First-principles data

| crystal | symmetry | case | method | result | experiment |
|---|---|---|---|---|---|
| MoNb2Hf | F-43m, no. 216 | - | DFT (r2SCAN) | cell parameter a 6.613 Å | - |
| Zn3K2O4 | C2/c, no. 15 | substitutional nitrogen impurity at the oxygen site (site 1 of 2), 1 in every 16 substituted | DFT (r2SCAN) | cell parameter a 14.81 Å; length of lattice vector b 6.343 Å; cell parameter along the c axis 5.746 Å; avg. dopant–NN distance (3 neighbors) 1.972 Å; ΔV/V (per-atom volumes) 0.853 % | - |
| Ir3Ti5 | P4/mmm, no. 123 | substitutional ruthenium impurity at the iridium site (site 2 of 2), 1 in every 12 substituted | DFT (r2SCAN) | cell parameter a 3.065 Å; cell parameter along the c axis 12.87 Å; avg. dopant–NN distance (8 neighbors) 2.668 Å; ΔV/V (per-atom volumes) -0.234 % | - |
| Al9Cu4Ni2 | P-3m1, no. 164 | substitutional cobalt impurity at the nickel site, 1 in every 6 substituted | DFT (r2SCAN) | cell parameter a 4.085 Å; cell parameter along the c axis 14.70 Å; avg. dopant–NN distance (11 neighbors) 2.531 Å; ΔV/V (per-atom volumes) -0.090 % | - |
| In3AlN3As | Pm | Sn substituting for In (site 2 of 3), under +2.4% of biaxial strain in the (100) plane (on the ordered crystal's own axes), 16.7% Sn | DFT (PBEsol) | cell parameter a 5.805 Å; length of lattice vector b 3.747 Å; cell parameter along the c axis 6.414 Å; avg. dopant–NN distance (3 neighbors) 2.171 Å; ΔV/V (per-atom volumes) 0.549 % | - |
| Cd3STe2 | Imm2, no. 44 | substitutional chlorine impurity at the sulfur site, 1 in every 5 substituted | DFT (r2SCAN) | cell parameter a 4.546 Å; length of lattice vector b 13.54 Å; cell parameter along the c axis 6.311 Å; avg. dopant–NN distance (4 neighbors) 2.840 Å; ΔV/V (per-atom volumes) 2.332 % | - |
| CuSr2O2Br | R-3m, no. 166 | - | DFT (r2SCAN) | cell parameter a 4.043 Å; cell parameter along the c axis 28.32 Å | a = 4.024, c = 28.511 Å (diffraction) |
| Zr2Ti3NbN6 | Pmm2 | - | DFT (r2SCAN) | cell parameter a 3.105 Å; length of lattice vector b 4.397 Å; cell parameter along the c axis 9.326 Å | - |